Ca2CuZn2P3 (P63/mmc): calculated and measured properties

### Volume
| source | value | notes |
|---|---|---|
| HSE06 | 19 Å³/atom | calculated |
| r2SCANh | 18.75 Å³/atom | calculated |
| HSEsol | 18.42 Å³/atom | calculated |
| r2SCAN+rVV10 | 18.52 Å³/atom | calculated |
| r2SCAN | 18.72 Å³/atom | calculated |
| PBE | 19.05 Å³/atom | calculated |
| lab | 19.04 Å³/atom | diffraction |